Task: estimate the GGA-PBE result for HfTiN2 (P4/nmm).
Answer: C33 499.3 GPa, C44 129.9 GPa, isotropic Poisson ratio (VRH) 0.238, polycrystalline longitudinal sound velocity 6.913 km s⁻¹, transverse acoustic velocity v_T in polycrystalline form 4.055 km s⁻¹ and Debye characteristic temperature from elastic data 604.8 K

Q: What does r²SCAN give for TaS4 (P4/mcc)?
A: The C33 is 188.5 GPa, the C44 is 44.91 GPa, the isotropic Poisson ratio (VRH) is 0.204, the polycrystalline longitudinal sound velocity is 5.355 km s⁻¹, the transverse acoustic velocity v_T in polycrystalline form is 3.265 km s⁻¹ and the Debye characteristic temperature from elastic data is 403.9 K.

Task: estimate the GGA-PBE result for Hg2SnF6 (P-31m).
Answer: C33 46.95 GPa, C44 18.54 GPa, isotropic Poisson ratio (VRH) 0.390, polycrystalline longitudinal sound velocity 3.231 km s⁻¹, transverse acoustic velocity v_T in polycrystalline form 1.372 km s⁻¹ and Debye characteristic temperature from elastic data 177.2 K

Task: estimate the GGA-PBEsol result for AgCuSc2S4 (I-4).
Answer: C33 92.91 GPa, C44 9.66 GPa, isotropic Poisson ratio (VRH) 0.437, polycrystalline longitudinal sound velocity 4.746 km s⁻¹, transverse acoustic velocity v_T in polycrystalline form 1.588 km s⁻¹ and Debye characteristic temperature from elastic data 193.1 K

Task: estimate the GGA-PBEsol result for Cs2LiInCl6 (P4/mmm).
Answer: C33 22.46 GPa and C44 10.84 GPa

Q: What does GGA-PBE give for Cu2ZnZrS4 (I-4)?
A: The C33 is 93.06 GPa and the C44 is 23.44 GPa.

Task: estimate the GGA-PBEsol result for LuSi2TaO8 (I-4m2).
Answer: C33 491.3 GPa, C44 99.91 GPa, isotropic Poisson ratio (VRH) 0.297, polycrystalline longitudinal sound velocity 7.216 km s⁻¹, transverse acoustic velocity v_T in polycrystalline form 3.874 km s⁻¹ and Debye characteristic temperature from elastic data 582.8 K

Q: What does GGA-PBEsol give for Ga2AlAs3 (P3m1)?
A: The C33 is 143.0 GPa and the C44 is 37.00 GPa.

Task: estimate the DFT-LDA result for PbSnSe3 (R3m).
Answer: C33 40.80 GPa and C44 9.85 GPa

Q: What does PW91 give for wurtzite AlAs?
A: The C33 is 142.5 GPa and the C44 is 32.08 GPa.

Q: What does DFT-LDA give for MoSn2 (P6222)?
A: The C33 is 290.7 GPa, the C44 is 77.96 GPa, the isotropic Poisson ratio (VRH) is 0.260, the polycrystalline longitudinal sound velocity is 5.111 km s⁻¹, the transverse acoustic velocity v_T in polycrystalline form is 2.909 km s⁻¹ and the Debye characteristic temperature from elastic data is 362.6 K.

Task: estimate the PBE+D3 result for InAlSb2 (R3m).
Answer: C33 89.05 GPa, C44 21.59 GPa, isotropic Poisson ratio (VRH) 0.272, H_V (empirical estimate) 3.705 GPa, polycrystalline longitudinal sound velocity 4.003 km s⁻¹ and transverse acoustic velocity v_T in polycrystalline form 2.241 km s⁻¹

Q: What does GGA-PBEsol give for Ba2ZrPbO6 (P4/mmm)?
A: The C33 is 272.1 GPa and the C44 is 71.18 GPa.

Task: estimate the vdW-DF2 result for ZnSnO2 (P4mm).
Answer: C33 36.69 GPa, C44 7.57 GPa and isotropic Poisson ratio (VRH) 0.365

Task: estimate the DFT-LDA result for WPCl (P-6m2).
Answer: C33 75.21 GPa and C44 35.19 GPa

Task: estimate the GGA-PBE result for trigonal Te.
Answer: C33 64.34 GPa, C44 29.55 GPa, isotropic Poisson ratio (VRH) 0.211, polycrystalline longitudinal sound velocity 2.583 km s⁻¹, transverse acoustic velocity v_T in polycrystalline form 1.564 km s⁻¹ and Debye characteristic temperature from elastic data 157.6 K
Experimentally, it has a C33 of 70 GPa (trigonal, single crystal), a C44 of 31.2 GPa (trigonal, single crystal, constant electric field), a Poisson's ratio of 0.33 (hexagonal), a longitudinal speed of sound of 2610 m/s, or 2.61 km/s, a transverse speed of sound of 1.41 km/s (polycrystal, 98% dense, ultrasonic pulse-echo) and a Debye temperature of 152 K (calorimetric, low-temperature limit).

Task: estimate the GGA-PBEsol result for ScAlN2 (R-3m).
Answer: C33 510.9 GPa, C44 143.9 GPa, isotropic Poisson ratio (VRH) 0.220, polycrystalline longitudinal sound velocity 10.25 km s⁻¹, transverse acoustic velocity v_T in polycrystalline form 6.137 km s⁻¹ and Debye characteristic temperature from elastic data 946.0 K

Q: What does PBE+D3(BJ) give for ε-InSe (P-6m2)?
A: The C33 is 33.10 GPa and the C44 is 10.31 GPa.

Task: estimate the GGA-PBEsol result for ScGaO3 (R32).
Answer: C33 286.6 GPa, C44 77.18 GPa, isotropic Poisson ratio (VRH) 0.317, polycrystalline longitudinal sound velocity 7.841 km s⁻¹, transverse acoustic velocity v_T in polycrystalline form 4.056 km s⁻¹ and Debye characteristic temperature from elastic data 613.9 K

Q: What does GGA-PBE give for CsCdIBr2 (P4/mmm)?
A: The C33 is 38.18 GPa, the C44 is 8.05 GPa, the isotropic Poisson ratio (VRH) is 0.298, the polycrystalline longitudinal sound velocity is 2.786 km s⁻¹, the transverse acoustic velocity v_T in polycrystalline form is 1.495 km s⁻¹ and the Debye characteristic temperature from elastic data is 147.3 K.

Q: What does GGA-PBE give for LaGaB2O6 (R3)?
A: The C33 is 114.5 GPa, the C44 is 19.46 GPa, the isotropic Poisson ratio (VRH) is 0.344, the polycrystalline longitudinal sound velocity is 5.735 km s⁻¹, the transverse acoustic velocity v_T in polycrystalline form is 2.800 km s⁻¹ and the Debye characteristic temperature from elastic data is 408.6 K.

Q: What does GGA-PBEsol give for GaAlO3 (R3m)?
A: The C33 is 376.8 GPa, the C44 is 113.8 GPa, the isotropic Poisson ratio (VRH) is 0.295, the polycrystalline longitudinal sound velocity is 8.374 km s⁻¹, the transverse acoustic velocity v_T in polycrystalline form is 4.514 km s⁻¹ and the Debye characteristic temperature from elastic data is 706.2 K.

Q: What does revPBE+D3(BJ) give for ZnCl2 (P42/nmc)?
A: The C33 is 22.08 GPa, the C44 is 12.51 GPa and the isotropic Poisson ratio (VRH) is 0.286.

Task: estimate the GGA-PBEsol result for delafossite AgInO2 (R-3m).
Answer: C33 317.0 GPa, C44 11.53 GPa and isotropic Poisson ratio (VRH) 0.382

Q: What does GGA-PBE give for Ti2Ni2InP (R3m)?
A: The C33 is 225.5 GPa and the C44 is 67.37 GPa.

Task: estimate the PBE+D3(BJ) result for matlockite-type BiOI.
Answer: C33 29.87 GPa, C44 14.16 GPa and isotropic Poisson ratio (VRH) 0.244

Task: estimate the r²SCAN result for WSe3 (P6/mmm).
Answer: C33 159.3 GPa, C44 15.89 GPa, isotropic Poisson ratio (VRH) 0.279, polycrystalline longitudinal sound velocity 4.446 km s⁻¹, transverse acoustic velocity v_T in polycrystalline form 2.462 km s⁻¹ and Debye characteristic temperature from elastic data 256.7 K

Q: What does DFT-LDA give for Ga3PAs2 (I-4m2)?
A: The C33 is 124.9 GPa, the C44 is 61.97 GPa, the isotropic Poisson ratio (VRH) is 0.241, the H_V (empirical estimate) is 7.430 GPa, the polycrystalline longitudinal sound velocity is 5.341 km s⁻¹ and the transverse acoustic velocity v_T in polycrystalline form is 3.119 km s⁻¹.

Task: estimate the GGA-PBE result for MgSnN2 (P3m1) (on the lattice of MgGeN2).
Answer: C33 317.7 GPa, C44 29.23 GPa, isotropic Poisson ratio (VRH) 0.398, polycrystalline longitudinal sound velocity 7.027 km s⁻¹, transverse acoustic velocity v_T in polycrystalline form 2.892 km s⁻¹ and Debye characteristic temperature from elastic data 422.0 K

Q: What does DFT-LDA give for TaWCo6 (P-6m2)?
A: The C33 is 600.3 GPa, the C44 is 139.1 GPa, the isotropic Poisson ratio (VRH) is 0.291, the polycrystalline longitudinal sound velocity is 6.285 km s⁻¹, the transverse acoustic velocity v_T in polycrystalline form is 3.414 km s⁻¹ and the Debye characteristic temperature from elastic data is 509.0 K.

Task: estimate the GGA-PBE result for Al2PAs (P3m1).
Answer: C33 154.5 GPa, C44 34.47 GPa, isotropic Poisson ratio (VRH) 0.263, H_V (empirical estimate) 6.336 GPa, polycrystalline longitudinal sound velocity 6.601 km s⁻¹ and transverse acoustic velocity v_T in polycrystalline form 3.743 km s⁻¹

Task: estimate the r²SCAN result for BaCd2P2 (P-3m1).
Answer: C33 101.0 GPa, C44 31.72 GPa, isotropic Poisson ratio (VRH) 0.245, polycrystalline longitudinal sound velocity 4.348 km s⁻¹, transverse acoustic velocity v_T in polycrystalline form 2.528 km s⁻¹ and Debye characteristic temperature from elastic data 282.6 K